Calculated properties

HSE06 run on Hf₃Ni₂Ga [P4/mmm] finished: cell volume per atom = 16.8 Å³/atom
r²SCAN run on ordered Ba₀.₅Sr₀.₅C₂ [P1̄] finished: cell volume per atom = 21.3 Å³/atom
PET-OMat-S+D3(BJ) (machine-learned potential) run on SrMg2Ti2O7 [Imm2], at 8 GPa finished: cell volume per atom = 10.6 Å³/atom
mBEEF run on RuCu₂Al₃ [P3̄m1] finished: cell volume per atom = 12.9 Å³/atom
CAM-B3LYP run on K₂Li₂SSe [P4mm] finished: cell volume per atom = 22.8 Å³/atom
r2SCAN+D3(BJ)-ATM+SOC run on RbCdCl₃ [P6₃/mmc], -1.5% biaxial strain parallel to (101̄0) finished: cell volume per atom = 27.8 Å³/atom [experiment: unstrained RbCdCl3 (Pnma): volume 26.90 Å³/atom (diffraction)]
GGA-PBEsol run on Ra2TlTaO6 [Fm-3m] finished: cell volume per atom = 15.2 Å³/atom
HSE06 run on Zn₂GaPN₄ [I4̄], +1% biaxial strain parallel to (001) finished: cell volume per atom = 10.7 Å³/atom
r²SCAN run on Sr4SnTe5 [R-3m] finished: cell volume per atom = 36.8 Å³/atom
r²SCAN run on TiPdAu₂ [Pmmn] finished: cell volume per atom = 16.1 Å³/atom
LDA run on RuPtGa₂ [Fm3̄m] finished: cell volume per atom = 13.5 Å³/atom
LDA run on Pb4SnS5 [C2/m] finished: cell volume per atom = 24.2 Å³/atom
PET-OMAD-S (machine-learned potential) run on GeSiC2 [R3m], -1% uniaxial strain along [0001] finished: cell volume per atom = 11.4 Å³/atom
r²SCAN run on SnZrCl₆ [R3̄], uniaxially strained by +1.6% along [0001] finished: cell volume per atom = 28.2 Å³/atom
r²SCAN run on HfTi₂SiC₄ [P3m1], +0.8% biaxial strain parallel to (0001) finished: cell volume per atom = 13.1 Å³/atom
GGA-PBEsol run on Ba₃BeN₂O [P4/mmm] finished: cell volume per atom = 20.2 Å³/atom
PET-OMat-S (machine-learned potential) run on Nb₂Pb [I4/mmm] finished: cell volume per atom = 20.3 Å³/atom
r²SCAN run on TiHf₂B₆ [P6/mmm] finished: cell volume per atom = 9.5 Å³/atom
SCAN+rVV10 run on BaScPd2Ga2 [P-3m1] finished: cell volume per atom = 21.6 Å³/atom
GGA-PBEsol run on Co₂Al₂SnSi [Imma] finished: cell volume per atom = 14.7 Å³/atom
rVV10 run on Hf2ZrS4Te2 [P3m1] finished: cell volume per atom = 25.5 Å³/atom
PET-OMAD-S (machine-learned potential) run on IrCo3Si4 [R3] finished: cell volume per atom = 11.3 Å³/atom
GGA-PBEsol run on BaSnV₂O₈ [P3̄m1] finished: cell volume per atom = 16.2 Å³/atom
HSE06 run on SnSiGe₄N₈ [Pm] finished: cell volume per atom = 12.6 Å³/atom
MACE-MPA-0 (machine-learned potential) run on AgCuVSO₃ [P1] finished: cell volume per atom = 17.5 Å³/atom
PET-OMAD-S (machine-learned potential) run on AgCuAl₄ [P3m1] finished: cell volume per atom = 15.3 Å³/atom
GGA-PBEsol run on HfTaNbC2 [Imm2], +1% biaxial strain in the (001) plane finished: cell volume per atom = 13.7 Å³/atom
GFN1-xTB (tight binding) run on hexagonal diamond Si finished: cell volume per atom = 22.0 Å³/atom [experiment: Si (Fd-3m): volume 20.02 Å³/atom (300 K, diffraction)]
rev-vdW-DF2 run on Sc₂InAlN₄ [Cmmm] finished: cell volume per atom = 11.0 Å³/atom
r²SCAN run on WPd₂ [Immm] finished: cell volume per atom = 14.8 Å³/atom
r²SCAN run on Cu₂In₂STe₃ [C2] finished: cell volume per atom = 27.8 Å³/atom
GGA-PBEsol run on Zn4SeTe3 [I-42m] finished: cell volume per atom = 26.4 Å³/atom